Calculated properties

Ca2BeH6 (Fm-3m); HSE06; calculated E_gap 2.12 eV
calcium copper cadmium phosphide Ca₂CuCd₂P₃ (P6₃/mmc, hexagonal); HSE06; calculated E_gap 1.22 eV
Ni₂IrPt₂ intermetallic (I4mm, tetragonal); r2SCAN; calculated E_gap 0.00 eV
hexagonal gallium(II) telluride (P6₃/mmc, hexagonal); HSE06; calculated E_gap 0.90 eV; vs measured: GaTe (P63/mmc): smallest direct gap = 1.45 eV (film, optical transmission)
LiBiZrF8 (I-4); BEEF-vdW; calculated E_gap 5.61 eV
copper tungsten sulfide (Cu₂WS₄) (P-42m, tetragonal); HSE06; calculated E_gap 2.17 eV; vs measured: Cu2WS4 (I-42m): band gap = 2.1 eV (powder, diffuse reflectance)
cesium lanthanum tin hydride CsLaSnH (Cmcm, orthorhombic); r2SCAN; calculated E_gap 0.00 eV
tribarium silicate (Ba₃SiO₅) (I4/mcm, tetragonal); HSE06; calculated E_gap 5.01 eV